First-principles data

| Crystal | Space group | System | Theory | Result | observed |
|---|---|---|---|---|---|
| rhombohedral NiPt (11-20) | R-3m | 8.1 Å slab | MEAM (force field) | γ_surf 2.10 J m⁻² | - |
| hexagonal TiAs | P63/mmc | - | DFT-PBE | length of lattice vector a 3.653 Å; length of lattice vector c 12.10 Å; density 5.831 g/cm^3; mean NN distance 2.569 Å; shortest interatomic distance d_min 2.542 Å | a = 3.642, c = 12.092 Å (powder XRD) |